DFT (PBE) run on Ti2CoP2 (P63/mmc) finished: volume per atom = 13.7 Å³ per atom
DFT (PBE) run on Zn3Ge3P4F4 (Imm2), at 1.5 GPa finished: volume per atom = 18.3 Å³ per atom
DFT (PBE) run on ordered Mg₀.₇₅Zn₀.₂₅S (Pm-3m) finished: volume per atom = 17.5 Å³ per atom
DFT (PBE) run on LiPSe2 (Cc), +0.8% biaxial strain in the (100) plane finished: volume per atom = 22.3 Å³ per atom
EAM (force field) run on CoFePt2Ni4 (Pmmm) finished: volume per atom = 11.6 Å³ per atom
PET-OMat-S (machine-learned potential) run on FeSe (P63/mmc), at 3 GPa finished: volume per atom = 14.1 Å³ per atom [experiment: FeSe (P4/nmm) at ambient pressure: volume = 19.65 Å³/atom (293 K, diffraction)]
PET-OMat-S (machine-learned potential) run on PbMgTa2N4 (I-4m2) finished: volume per atom = 12.1 Å³ per atom
DFT (r2SCAN) run on KNaF2 (R-3m) finished: volume per atom = 15.2 Å³ per atom